How well do first-principles methods describe orthorhombic FeGaO3?

Band gap: measured: 2.2 eV (orthorhombic Pna21, powder, 300 K, UV-vis diffuse reflectance); 2.3 eV (approximate value); 2.7 eV (approximate value, photocatalyst powder) | calculated: HSE06 3.66 eV; r2SCAN+U 2.61 eV; r²SCAN 1.74 eV
Bulk modulus: measured: 226 GPa (Pc2_1n) | calculated: r²SCAN 192 GPa; r2SCAN+U 193 GPa
Density: measured: 5.53 g/cm³ (orthorhombic, single crystal, X-ray density, Ga(2-x)Fe(x)O3 with x near 1, X-ray diffraction) | calculated: HSE06 5.54 g/cm³; r²SCAN 5.55 g/cm³; r2SCAN+U 5.51 g/cm³
Net moment: measured: 0.09 μB (saturation moment per atom, orthorhombic Pc2_1n, ceramic, 5 K, vibrating sample magnetometry) | calculated: HSE06 0 μB/atom; r²SCAN 0 μB/atom; r2SCAN+U 0 μB/atom